Q: What does r²SCAN+rVV10 give for perovskite europium(II) titanate [Pm-3m, cubic]?
A: The isotropic modulus of rigidity is 117 GPa, the isotropic Young's modulus is 294 GPa, the isotropic Poisson's ratio is 0.256, the C11 is 378 GPa, the C12 is 113 GPa and the C13 is 113 GPa.
As measured, EuTiO3 (Pm-3m) has a Young's modulus of 280 GPa (from the resonant ultrasound elastic moduli of Li et al.), a C11 of 307.2 GPa (cubic perovskite, single crystal, 288 K, resonant ultrasound spectroscopy) and a C12 of 107.1 GPa (at 288 K, by resonant ultrasound spectroscopy, on a single crystal).

Q: What does LAK give for reedmergnerite (NaSi3BO8)?
A: The isotropic modulus of rigidity is 53.6 GPa, the isotropic Young's modulus is 132 GPa, the isotropic Poisson's ratio is 0.235, the C11 is 240 GPa, the C12 is 17.6 GPa and the C13 is 53.8 GPa.

Task: estimate the LAK result for skutterudite Ru4LaSb12.
Answer: isotropic modulus of rigidity 51.4 GPa, isotropic Young's modulus 129 GPa, isotropic Poisson's ratio 0.257, C11 182 GPa, C12 42.5 GPa and C13 42.5 GPa
In experiments on Ru4LaSb12 (Im-3), the C11 is 167.6 GPa (single crystal, 77 K, ultrasound).

Q: What does HSEsol give for cubic yttrium sesquioxide?
A: The isotropic modulus of rigidity is 69.6 GPa, the isotropic Young's modulus is 182 GPa, the isotropic Poisson's ratio is 0.307, the C11 is 234 GPa, the C12 is 119 GPa and the C13 is 119 GPa.
In the lab, it shows a shear modulus of 69.6 GPa (ceramic, 298 K, extrapolated to zero porosity), a Young's modulus of 181.1 GPa (polycrystal, 293 K), a Poisson's ratio of 0.296 (ceramic, dynamic elastic sphere resonance), a C11 of 223.6 GPa (single crystal, 295 K, Brillouin spectroscopy) and a C12 of 112 GPa (cubic).

Task: estimate the GGA-PBE result for AlB2-type scandium diboride.
Answer: isotropic modulus of rigidity 195 GPa, isotropic Young's modulus 437 GPa, isotropic Poisson's ratio 0.120, C11 497 GPa, C12 49.2 GPa and C13 67.4 GPa
When ScB2 (P6/mmm) is measured, the Young's modulus is 480 GPa (experiment quoted from Levchenko et al.).

Q: What does PBE0 give for cubic SrF2 [Fm-3m]?
A: The isotropic modulus of rigidity is 34.7 GPa, the isotropic Young's modulus is 89.4 GPa, the isotropic Poisson's ratio is 0.287, the C11 is 124 GPa, the C12 is 43.0 GPa and the C13 is 43.0 GPa.
In experiments on it, the shear modulus is 35 GPa, the Young's modulus is 89.91 GPa (single crystal), the Poisson's ratio is 0.29, the C11 is 124 GPa (single crystal) and the C12 is 45 GPa.

Task: estimate the r²SCAN0 result for orthorhombic perovskite scandium orthoaluminate.
Answer: isotropic modulus of rigidity 141 GPa, isotropic Young's modulus 355 GPa, isotropic Poisson's ratio 0.256, C11 490 GPa, C12 168 GPa and C13 147 GPa
In the lab, ScAlO3 (Pnma) shows a shear modulus of 140 GPa (perovskite, isotropic aggregate value).

Q: What does PBE0 give for rock-salt columbium carbide [Fm-3m, cubic]?
A: The isotropic modulus of rigidity is 236 GPa, the isotropic Young's modulus is 573 GPa, the isotropic Poisson's ratio is 0.215, the C11 is 755 GPa, the C12 is 124 GPa and the C13 is 124 GPa.
Measurements on it find a shear modulus of 188 GPa (B1, 300 K), a Young's modulus of 580 GPa, a Poisson's ratio of 0.22 (cubic, 293 K), a C11 of 620 GPa (rock salt, single crystal) and a C12 of 200 GPa (rock salt, single crystal).

Task: estimate the vdW-DF2 result for modified-fluorite ruthenia.
Answer: isotropic modulus of rigidity 133 GPa, isotropic Young's modulus 337 GPa, isotropic Poisson's ratio 0.266, C11 403 GPa, C12 157 GPa and C13 157 GPa

Q: What does SCAN give for tetragonal terbium orthovanadate [I41/amd, tetragonal]?
A: The isotropic modulus of rigidity is 52.1 GPa, the isotropic Young's modulus is 140 GPa, the isotropic Poisson's ratio is 0.343, the C11 is 264 GPa, the C12 is 55.2 GPa and the C13 is 96.2 GPa.
Experimentally, it has a C11 of 240 GPa and a C12 of 55 GPa.

Q: What does r²SCANh give for MgAl2O4 spinel [Fd-3m]?
A: The isotropic modulus of rigidity is 109 GPa, the isotropic Young's modulus is 279 GPa, the isotropic Poisson's ratio is 0.274, the C11 is 290 GPa, the C12 is 164 GPa and the C13 is 164 GPa.
Experimentally, MgAl2O4 (Fd-3m) has a shear modulus of 108.3 GPa (spinel, single crystal, 298 K, natural crystal, isotropic Hashin-Shtrikman average of single-crystal constants, rectangular parallelepiped resonance), a Young's modulus of 275 GPa (spinel, ceramic, 298 K, grain size 50-200 um), a Poisson's ratio of 0.26 (spinel, polycrystal, 293 K), a C11 of 292.5 GPa (spinel, single crystal, 298 K, adiabatic, natural crystal before heat treatment, resonance) and a C12 of 153 GPa (cubic, single crystal).

Q: What does r²SCAN+rVV10 give for orthorhombic barium magnesium tetrafluoride [Cmc21, orthorhombic]?
A: The isotropic modulus of rigidity is 35.7 GPa, the isotropic Young's modulus is 89.5 GPa, the isotropic Poisson's ratio is 0.255, the C11 is 147 GPa, the C12 is 33.9 GPa and the C13 is 66.9 GPa.
In experiments on it, the shear modulus is 33.18 GPa (orthorhombic, 293 K, Hill average of measured single-crystal constants, ultrasonic pulse) and the Poisson's ratio is 0.269 (orthorhombic, 293 K, Hill average of measured single-crystal constants, ultrasonic pulse).

Task: estimate the BLYP result for hcp holmium [P63/mmc, hexagonal].
Answer: isotropic modulus of rigidity 25.1 GPa, isotropic Young's modulus 62.4 GPa, isotropic Poisson's ratio 0.244, C11 71.6 GPa, C12 21.5 GPa and C13 25.1 GPa
As measured, it has a shear modulus of 27.85 GPa (isotropic aggregate, extrapolated to 0 K, averaged literature data), a Young's modulus of 64.8 GPa (hexagonal), a Poisson's ratio of 0.231 (polycrystal, 295 K), a C11 of 76.5 GPa (295 K, measured values compiled by Hearmon), a C12 of 25.6 GPa (single crystal) and a C13 of 21 GPa (hexagonal, single crystal, 298 K).

Q: What does DFT-LDA give for rock-salt europium monotelluride?
A: The isotropic modulus of rigidity is 29.1 GPa, the isotropic Young's modulus is 71.6 GPa, the isotropic Poisson's ratio is 0.229, the C11 is 125 GPa, the C12 is 3.5 GPa and the C13 is 3.5 GPa.
Experiment gives it a C11 of 93.6 GPa (single crystal, 77.6 K, ultrasonic velocities) and a C12 of 6.7 GPa (single crystal, 77.6 K, ultrasonic velocities).

Q: What does SCAN give for tetragonal Mn2BaP2 [I4/mmm, tetragonal]?
A: The isotropic modulus of rigidity is 37.3 GPa, the isotropic Young's modulus is 91.6 GPa, the isotropic Poisson's ratio is 0.228, the C11 is 130 GPa, the C12 is 13.8 GPa and the C13 is 31.9 GPa.

Q: What does RPBE give for AlB2-type vanadium diboride?
A: The isotropic modulus of rigidity is 233 GPa, the isotropic Young's modulus is 543 GPa, the isotropic Poisson's ratio is 0.168, the C11 is 659 GPa, the C12 is 115 GPa and the C13 is 117 GPa.
Experimentally, VB2 (P6/mmm) has a Young's modulus of 510 GPa.

Q: What does rVV10 give for cementite (triiron carbide) [Pnma, orthorhombic]?
A: The isotropic modulus of rigidity is 64.1 GPa, the isotropic Young's modulus is 174 GPa, the isotropic Poisson's ratio is 0.358, the C11 is 352 GPa, the C12 is 155 GPa and the C13 is 123 GPa.
Experimentally, Fe3C (Pnma) has a shear modulus of 74 GPa (laser ultrasonics at room temperature), a Young's modulus of 191 GPa (polycrystal, 295 K, piezoelectric composite-bar resonance) and a Poisson's ratio of 0.301 (laser ultrasonics at room temperature).

Task: estimate the r²SCAN0 result for zircon-type holmium vanadate.
Answer: isotropic modulus of rigidity 59.5 GPa, isotropic Young's modulus 158 GPa, isotropic Poisson's ratio 0.329, C11 282 GPa, C12 53.7 GPa and C13 96.1 GPa
When HoVO4 (I41/amd) is measured, the C11 is 246.4 GPa.

Task: estimate the RPBE result for body-centered cubic vanadium metal.
Answer: isotropic modulus of rigidity 36.1 GPa, isotropic Young's modulus 101 GPa, isotropic Poisson's ratio 0.403, C11 253 GPa, C12 134 GPa and C13 134 GPa
Experiment gives it a shear modulus of 46.69 GPa (polycrystal, 293 K), a Young's modulus of 131 GPa (bcc, 298 K), a Poisson's ratio of 0.358, a C11 of 228 GPa (single crystal, 300 K) and a C12 of 118.7 GPa (cubic, single crystal, 300 K).

Q: What does r²SCAN+D4 give for LiYF4 [I41/a]?
A: The isotropic modulus of rigidity is 33.8 GPa, the isotropic Young's modulus is 90.0 GPa, the isotropic Poisson's ratio is 0.331, the C11 is 128 GPa, the C12 is 58.5 GPa and the C13 is 66.1 GPa.
When LiYF4 (I41/a) is measured, the shear modulus is 35 GPa (Voigt average of ultrasonic elastic constants), the Young's modulus is 75 GPa (tetragonal, single crystal, 300 K), the Poisson's ratio is 0.33 (tetragonal), the C11 is 121 GPa (single crystal), the C12 is 60.9 GPa (tetragonal, single crystal, 298 K) and the C13 is 52.6 GPa (single crystal).

Task: estimate the rev-vdW-DF2 result for D03 GaFe3.
Answer: isotropic modulus of rigidity 59.1 GPa, isotropic Young's modulus 160 GPa, isotropic Poisson's ratio 0.356, C11 204 GPa, C12 177 GPa and C13 177 GPa

Q: What does r2SCAN meta-GGA give for neighborite (sodium magnesium trifluoride)?
A: The isotropic modulus of rigidity is 46.8 GPa, the isotropic Young's modulus is 117 GPa, the isotropic Poisson's ratio is 0.250, the C11 is 149 GPa, the C12 is 44.4 GPa and the C13 is 55.2 GPa.
Experiment gives it a shear modulus of 46.7 GPa (single crystal, Brillouin spectroscopy).

Q: What does vdW-DF3-opt2 give for BGO (bismuth orthogermanate)?
A: The isotropic modulus of rigidity is 43.0 GPa, the isotropic Young's modulus is 103 GPa, the isotropic Poisson's ratio is 0.201, the C11 is 120 GPa, the C12 is 26.8 GPa and the C13 is 26.8 GPa.
Measurements on it find a C11 of 115.8 GPa (single crystal, 298 K) and a C12 of 27 GPa (single crystal, 298 K).

Q: What does r2SCAN meta-GGA give for Si2ON2 [Cmc21]?
A: The isotropic modulus of rigidity is 103 GPa, the isotropic Young's modulus is 246 GPa, the isotropic Poisson's ratio is 0.197, the C12 is 77.6 GPa, the C13 is 50.4 GPa and the C33 is 341 GPa.
Measurements on it find a shear modulus of 100 GPa (ceramic, extrapolated to zero porosity, MgO additive, ultrasonic phase comparison), a Young's modulus of 220 GPa (ceramic, hot-pressed) and a Poisson's ratio of 0.2 (ceramic, hot pressed with 5 wt% MgO, 99% dense).

Q: What does r²SCAN+D4 give for wurtzite beryllium monoxide?
A: The isotropic modulus of rigidity is 170 GPa, the isotropic Young's modulus is 408 GPa, the isotropic Poisson's ratio is 0.201, the C11 is 469 GPa, the C12 is 127 GPa and the C13 is 87.1 GPa.
In experiments on BeO (P63mc), the shear modulus is 143 GPa (density 2.84 g/cm3, not fully dense), the Young's modulus is 386 GPa (298 K), the Poisson's ratio is 0.25 (ceramic), the C11 is 470 GPa (bromellite, 298 K), the C12 is 127 GPa (bromellite) and the C13 is 88.5 GPa (wurtzite, 298 K, ultrasonic).

Task: estimate the vdW-DF2 result for CsCl-type MgY.
Answer: isotropic modulus of rigidity 19.3 GPa, isotropic Young's modulus 49.9 GPa, isotropic Poisson's ratio 0.294, C11 50.4 GPa, C12 35.3 GPa and C13 35.3 GPa
When it is measured, the shear modulus is 26.8 GPa (Voigt average from measured stiffnesses), the C11 is 53.3 GPa and the C12 is 36.4 GPa.

Q: What does PBE+D3 give for hexagonal cadmium(II) selenide?
A: The isotropic modulus of rigidity is 13.4 GPa, the isotropic Young's modulus is 36.9 GPa, the isotropic Poisson's ratio is 0.377, the C11 is 68.5 GPa, the C12 is 43.4 GPa and the C13 is 36.5 GPa.
Experimentally, CdSe (P63mc) has a shear modulus of 15 GPa (polycrystal, 298 K), a Young's modulus of 42 GPa, a Poisson's ratio of 0.37, a C11 of 74.1 GPa, a C12 of 45.2 GPa (hexagonal, single crystal, constant electric field) and a C13 of 39.3 GPa (hexagonal, point group 6mm, single crystal).

Q: What does vdW-DF2 give for half-Heusler hafnium nickel stannide [F-43m, cubic]?
A: The isotropic modulus of rigidity is 62.4 GPa, the isotropic Young's modulus is 156 GPa, the isotropic Poisson's ratio is 0.253, the C11 is 191 GPa, the C12 is 62.8 GPa and the C13 is 62.8 GPa.
Measurements on HfNiSn (F-43m) find a shear modulus of 65.9 GPa (half-Heusler, isotropic polycrystal, printed as c44, RUS), a Young's modulus of 161.1 GPa (half-Heusler, polycrystal, RUS) and a Poisson's ratio of 0.223 (half-Heusler, polycrystal, RUS).

Q: What does RPBE give for gamma-copper monoiodide?
A: The isotropic modulus of rigidity is 14.0 GPa, the isotropic Young's modulus is 36.5 GPa, the isotropic Poisson's ratio is 0.303, the C11 is 42.0 GPa, the C12 is 25.4 GPa and the C13 is 25.4 GPa.
In the lab, it shows a C11 of 45.1 GPa (sphalerite) and a C12 of 30.7 GPa (sphalerite).

Q: What does r²SCAN+U give for andradite garnet Fe2Ca3Si3O12?
A: The isotropic modulus of rigidity is 87.8 GPa, the isotropic Young's modulus is 222 GPa, the isotropic Poisson's ratio is 0.262, the C11 is 285 GPa, the C12 is 90.1 GPa and the C13 is 90.1 GPa.
As measured, it has a shear modulus of 90 GPa (andradite, garnet, single crystal, 298 K, 96 mol% andradite), a C11 of 289 GPa (andradite, garnet, single crystal, 298 K, 96 mol% andradite) and a C12 of 92 GPa (andradite, garnet, single crystal, 298 K, 96 mol% andradite).

Q: What does HSE06 hybrid DFT give for hcp elemental ruthenium [P63/mmc, hexagonal]?
A: The isotropic modulus of rigidity is 234 GPa, the isotropic Young's modulus is 578 GPa, the isotropic Poisson's ratio is 0.238, the C11 is 671 GPa, the C12 is 210 GPa and the C13 is 199 GPa.
In experiments on it, the shear modulus is 173 GPa (hcp), the Young's modulus is 413.8 GPa (hcp), the Poisson's ratio is 0.251 (hcp), the C11 is 576.3 GPa, the C12 is 187.8 GPa (hcp, single crystal, 298 K, adiabatic) and the C13 is 168 GPa (hexagonal, single crystal, 298 K).

Q: What does revPBE give for K2NiF4-type SRO214?
A: The isotropic modulus of rigidity is 62.5 GPa, the isotropic Young's modulus is 160 GPa, the isotropic Poisson's ratio is 0.281, the C11 is 227 GPa, the C12 is 77.5 GPa and the C13 is 71.8 GPa.
Experiment gives it a shear modulus of 66.8 GPa (a Voigt average, at room temperature, from the elastic constants, on a single crystal), a C11 of 232 GPa (single crystal, 300 K, resonant ultrasound spectroscopy), a C12 of 128 GPa (single crystal, 4 K, pulse-echo ultrasound) and a C13 of 85 GPa (tetragonal layered perovskite, single crystal, 4 K, resonant ultrasound spectroscopy).